Simulation summary

PET-MAD-S 1.6 (machine-learned potential) predicts that HfTi3Si4 in Pm has an enthalpy of formation of -0.8 eV per atom. Experiment gives unstrained AlCu (C2/m) a volume of 14.03 Å³/atom (diffraction). PET-MAD-S 1.6 (machine-learned potential) predicts that eta2-AlCu (-1.2% uniaxial deformation along [001]) has a cell volume per atom of 14 Å3/atom.